Calculated properties

Bi$_{6}$RuO$_{12}$ (space group P$\bar{1}$); r2SCAN; volume: 15.0 Å³ per atom
PbU$_{2}$O$_{2}$ (space group I4/mmm); r2SCAN; volume: 20.5 Å³ per atom
w-BN (space group P63mc); HSEsol; volume: 5.8 Å³ per atom [lab value: BN (F-43m): volume 5.91 Å³/atom (diffraction)]
BiScO$_{4}$ (space group P2/c); r2SCAN+rVV10; volume: 12.5 Å³ per atom
Er$_{2}$CoB$_{6}$ (space group P4/mbm); r2SCAN; volume: 10.3 Å³ per atom
Ac$_{8}$Sn$_{4}$O$_{3}$ (space group Pmm2); r2SCAN; volume: 31.7 Å³ per atom
La$_{2}$MgSi$_{2}$S$_{2}$ (space group R$\bar{3}$m); PBEsol; volume: 21.2 Å³ per atom
β-RhBi$_{2}$; optB86b-vdW; volume: 25.5 Å³ per atom [lab value: RhBi2 (P21/c): volume 24.14 Å³/atom (diffraction)]